{"formula": "HoCo3Cu2", "sg": "P6/mmm", "xc": "PBEsol", "resistivity at 300 K with current parallel to a [μΩ cm]": 28, "resistivity parallel to c at 300 K [μΩ cm]": 43}
{"formula": "Hf3Cu4Si2", "sg": "P-62m", "xc": "r²SCAN", "resistivity at 300 K with current parallel to a [μΩ cm]": 55, "resistivity parallel to c at 300 K [μΩ cm]": 48}
{"formula": "Zr3NbC2N2", "sg": "R-3m", "xc": "r²SCAN", "resistivity at 300 K with current parallel to a [μΩ cm]": 21, "resistivity parallel to c at 300 K [μΩ cm]": 26}
{"formula": "TaW7", "sg": "P4/mmm", "xc": "PBEsol+SOC", "resistivity at 300 K with current parallel to a [μΩ cm]": 5.9, "resistivity parallel to c at 300 K [μΩ cm]": 6.0}
{"formula": "indium bismuthide (InBi)", "sg": "P4/nmm", "xc": "r²SCAN", "resistivity at 300 K with current parallel to a [μΩ cm]": 41, "resistivity parallel to c at 300 K [μΩ cm]": 75, "observed": "resistivity = 100 μΩ cm"}
{"formula": "Sr2Pd2Al", "sg": "Fdd2", "xc": "r²SCAN", "resistivity at 300 K with current parallel to a [μΩ cm]": 84, "300 K resistivity in the b direction [μΩ cm]": 53, "resistivity parallel to c at 300 K [μΩ cm]": 120}
{"formula": "Mg3Rh4Si", "sg": "I4/mmm", "xc": "r²SCAN", "resistivity at 300 K with current parallel to a [μΩ cm]": 4.6, "resistivity parallel to c at 300 K [μΩ cm]": 4.9}
{"formula": "HfTa2C3", "sg": "Immm", "xc": "r²SCAN", "resistivity at 300 K with current parallel to a [μΩ cm]": 17, "300 K resistivity in the b direction [μΩ cm]": 18, "resistivity parallel to c at 300 K [μΩ cm]": 20}
{"formula": "Ag2Au3", "sg": "I4/mmm", "xc": "PBEsol+SOC", "resistivity at 300 K with current parallel to a [μΩ cm]": 2.8, "resistivity parallel to c at 300 K [μΩ cm]": 3.8}
{"formula": "Nb3Au2", "sg": "I4/mmm", "xc": "r²SCAN", "resistivity at 300 K with current parallel to a [μΩ cm]": 26, "resistivity parallel to c at 300 K [μΩ cm]": 38}
{"formula": "niobium arsenide (NbAs)", "sg": "P-6m2", "xc": "r²SCAN", "resistivity at 300 K with current parallel to a [μΩ cm]": 40, "resistivity parallel to c at 300 K [μΩ cm]": 15, "observed": "NbAs (I41md): resistivity = 35 μΩ cm (single crystal, 300 K, electrical transport)"}
{"formula": "Co2FeAl", "sg": "P4/mmm", "xc": "PBEsol", "resistivity at 300 K with current parallel to a [μΩ cm]": 5.0, "resistivity parallel to c at 300 K [μΩ cm]": 6.2}